We ran MACE-MPA-0+D3(BJ) (machine-learned potential) on TaNb2P3 (Cm) (-1.5% uniaxial strain along [010]) and found that its ΔE vs. the undeformed cell is 3.585 meV/atom and its longitudinal stress in uniaxial tension (+) or compression (−) is -5.106 GPa.

We ran optB88-vdW on SrAl2SnO6 (R32) and found that its effective mass of electrons is 0.24 m₀.

We ran MACE-MPA-0 (machine-learned potential) on Ni3Sn2Bi2 (Cm) (-1% biaxial strain in the (010) plane) and found that its ΔE vs. the undeformed cell is 1.378 meV/atom and its average in-plane normal stress (+ tensile, − compressive) is -1.139 GPa.

When a 2D sheet of Mo2S3Se (-0.5% biaxial strain in its plane) is calculated with DFT (PBEsol), the mean nearest-neighbor separation is 2.406 angstrom, the vertical distance between the top and bottom atoms is 3.283 angstrom, the shortest Mo–X distance (X in the first shell) is 2.381 angstrom and the maximum distance from Mo to its first-shell neighbors is 2.514 angstrom.

We ran r2SCAN meta-GGA on rock-salt HfN (Fm-3m) (remark: without LO-TO splitting) and found that its highest Γ-point phonon frequency is 499 cm⁻¹.

When Ba2NiWO6 (Fm-3m) is calculated with MACE-MPA-0 (machine-learned potential), the V/N is 14 A^3/atom. In the lab, Ba2NiWO6 (Fm-3m) shows a volume of 13.12 Å³/atom (diffraction).

We ran DFT (PBE) on WReS2Se2 (P3m1) (remark: doubtful: it includes the strain energy of another functional's geometry) and found that its formation enthalpy is -0.4 eV atom⁻¹.

We ran AM05 on B1 TaC and found that its density of electronic states g(E) within roughly 0.2 eV on either side of the Fermi level is 0.305 states/eV per atom, its average electron speed at the Fermi level is 9.812 10⁵ m/s, its VRH shear modulus G is 236.1 GPa, its aggregate Young's modulus Y (VRH) is 578.5 GPa, its stiffness matrix element C11 is 795.1 GPa and its stiffness matrix element C12 is 128.9 GPa. Experimentally, it has a shear modulus of 216 GPa (room-temperature experiment of Brown et al. 1966), a Young's modulus of 560 GPa, a C11 of 550 GPa (B1, single crystal, neutron data) and a C12 of 150 GPa (B1, single crystal, neutron data).

When ZnCdIn4O8 (F-43m) is calculated with HSE06 hybrid DFT, the calculated band gap is 2.7 eV.

When Cu2GaScO4 (P-3m1) (on the lattice of Cu2GaAlO4) is calculated with DFT (PBEsol), the lowest Γ-point phonon frequency excluding acoustic modes (imaginary reported as negative) is 21.52 cm⁻¹ and the mean clamped-ion dielectric constant is 6.545.

When LiTlSnSb2 (P-4m2) is calculated with SCAN, the calculated band gap is 0.0 eV.

When Cd2PI (R3m) is calculated with PBE+D3(BJ), the a is 4.370 angstrom, the c is 22.59 angstrom, the crystallographic density Dx is 5.105 g/cm³, the mean nearest-neighbor separation is 2.605 angstrom, the shortest Cd–X distance (X in the first shell) is 2.453 angstrom and the maximum distance from Cd to its first-shell neighbors is 2.526 angstrom.

When CuCdZn2O4 (Amm2) is calculated with PET-OMat-S (machine-learned potential), the V/N is 14 A^3/atom.

When BePbSeS (Pmm2) is calculated with SevenNet-l3i5 (machine-learned potential) (remark: without LO-TO splitting), the highest Γ-point phonon frequency is 521 cm⁻¹.

We ran PET-OMat-S+D3(BJ) (machine-learned potential) on rhombohedral MoS2 (+3.6% uniaxial strain along [11-20], other dimensions held) and found that its lowest Γ-point phonon frequency excluding acoustic modes (imaginary reported as negative) is 276.1 cm⁻¹.

When LiMgPtSn (F-43m) is calculated with MACE-MPA-0 (machine-learned potential), the V/N is 17 A^3/atom. Experiment gives LiMgPtSn (F-43m) a volume of 16.36 Å³/atom (diffraction).